Calculated properties

formula  theory  formation energy [eV/atom]  experiment
L12 TiPd3  DFT (r2SCAN)  -0.64  TiPd3 (P63/mmc): formation enthalpy -260 kJ/mol